{"compound": "sylvanite AgAuTe4", "method": "r2SCAN", "volume [Å³ per atom]": 29.5, "measured": "volume = 27.81 Å³/atom (diffraction)"}
{"compound": "Sc5Sn3", "space_group": "P63/mcm", "method": "r2SCAN", "volume [Å³ per atom]": 23.4, "measured": "volume = 22.85 Å³/atom (diffraction)"}
{"compound": "eta-TiNi3", "space_group": "P63/mmc", "method": "PBEsol", "volume [Å³ per atom]": 11.3, "measured": "volume = 11.67 Å³/atom (diffraction)"}
{"compound": "ErPt3", "space_group": "Pm-3m", "method": "optB86b-vdW", "volume [Å³ per atom]": 16.9, "measured": "volume = 16.63 Å³/atom (diffraction)"}
{"compound": "γ-Ni31Si12", "method": "HSE06", "volume [Å³ per atom]": 10.6, "measured": "volume = 11.01 Å³/atom (diffraction)"}
{"compound": "tetragonal LaC2", "space_group": "I4/mmm", "method": "r²SCAN+rVV10", "volume [Å³ per atom]": 16.9, "measured": "volume = 16.95 Å³/atom (diffraction)"}
{"compound": "KB3O5", "space_group": "P21/c", "method": "optB86b-vdW", "volume [Å³ per atom]": 12.0}
{"compound": "alpha-manganese arsenide", "method": "r2SCAN", "volume [Å³ per atom]": 17.4, "measured": "MnAs (Pnma): volume = 16.73 Å³/atom (diffraction)"}